First-principles data

CuF3 (space group #167), (10-10) biaxial strain, ε = +2.4% by DFT-PBEsol -> cell volume per atom 12 Å³/atom
Sr2SiS4 (space group #40) by PET-OMAD-S (machine-learned potential) -> cell volume per atom 24 Å³/atom
CaScCu2Ga2 (space group #164) by DFT-HSE06 -> cell volume per atom 19 Å³/atom
ZrCl4 (space group #121) by rVV10 -> cell volume per atom 30 Å³/atom [lab value: ZrCl4 (P2/c): volume = 27.82 Å³/atom (diffraction)]
La2Zr2O5Te2 (space group #139), under 3 GPa by MACE-MPA-0+D3(BJ) (machine-learned potential) -> cell volume per atom 20 Å³/atom
Ba2AsI (space group #166) by PET-OMAD-S (machine-learned potential) -> cell volume per atom 40 Å³/atom
HfAgCuIn (space group F-43m) by DFT-r2SCAN -> cell volume per atom 18 Å³/atom
Cr3Mo2WB6 (space group #5) by MS0 -> cell volume per atom 9 Å³/atom
Cu2HfP2 (space group #164), under 4 GPa by PET-MAD-S 1.6 (machine-learned potential) -> cell volume per atom 15 Å³/atom
ordered ZrS0.5Se0.5Te (space group #156), -0.5% [11-20] uniaxial strain by HSE06+D3(BJ) -> cell volume per atom 25 Å³/atom
Sc3Co6CdIn2 (space group C2/m) by DFT-HSE06 -> cell volume per atom 15 Å³/atom
CaInAlCl2F4 (space group #5) by DFT-r2SCAN -> cell volume per atom 21 Å³/atom
Au2Cu2SnSb (space group I4mm), +2% biaxial strain in the (001) plane by DFT-HSE06 -> cell volume per atom 19 Å³/atom
Ti2Si (space group P-62m) by PET-MAD-S 1.6 (machine-learned potential) -> cell volume per atom 16 Å³/atom
Au2ZnSiS2Te2 (space group C2) by TM (remark: doubtful: the cell isn't fully relaxed) -> cell volume per atom 26 Å³/atom
alpha-WO3 (space group #129), (100) biaxial strain, ε = -3.6% by DFT-r2SCAN (remark: doubtful: the cell's symmetry or starting geometry may have kept it from a lower structure) -> cell volume per atom 14 Å³/atom [lab value: unstrained WO3 (P4/nmm): volume = 13.83 Å³/atom (diffraction)]
BaIrO2 (space group #63) by r2SCAN+D3(BJ) -> cell volume per atom 17 Å³/atom
Ga2Al3As5 (space group Cm), at 1 GPa by DFT (LDA) -> cell volume per atom 22 Å³/atom
SrAl2S2Se2 (space group #66) by PET-MAD-S 1.6+D3(BJ) (machine-learned potential) -> cell volume per atom 25 Å³/atom
ordered Cd0.25Hg0.75S (space group #160), under 0.5 GPa by SCAN+rVV10 -> cell volume per atom 25 Å³/atom
In6N2PAs3 (space group #156) by DFT-PBEsol -> cell volume per atom 23 Å³/atom
ZnO (space group #176) by DFT-PBEsol -> cell volume per atom 14 Å³/atom [lab value: ZnO (P63mc): volume = 11.90 Å³/atom (293 K, diffraction)]
InGaAs2O8 (space group C2) by DFT-PBEsol (remark: doubtful: two programs disagree under PBEsol) -> cell volume per atom 16 Å³/atom
HfSi3C4 (space group Amm2) by DFT-PBEsol -> cell volume per atom 12 Å³/atom
Ta4TiN5 (space group P-6m2) by DFT-r2SCAN -> cell volume per atom 11 Å³/atom
NbRuNiAl (space group #119), under 4 GPa by DFT-r2SCAN -> cell volume per atom 14 Å³/atom
KSeO2Br (space group #11) by DFT-PBEsol -> cell volume per atom 24 Å³/atom
B3AlP2Sb2 (space group #156) by DFT-HSE06 -> cell volume per atom 17 Å³/atom
β-ZrSi (space group #63), +2.4% [010] uniaxial strain by DFT-PBEsol -> cell volume per atom 18 Å³/atom [lab value: unstrained ZrSi (Cmcm): volume = 17.49 Å³/atom (diffraction)]
Ni (space group Pm-3n) by HSE12 (remark: doubtful) -> cell volume per atom 12 Å³/atom [lab value: Ni (Fm-3m): volume = 10.94 Å³/atom (293 K, diffraction)]
CsPdO6I (space group #149) by MACE-MPA-0+D3(BJ) (machine-learned potential) -> cell volume per atom 18 Å³/atom
ordered BeMgS0.5Te1.5 (space group #115) by MACE-MPA-0+D3(BJ) (machine-learned potential) -> cell volume per atom 25 Å³/atom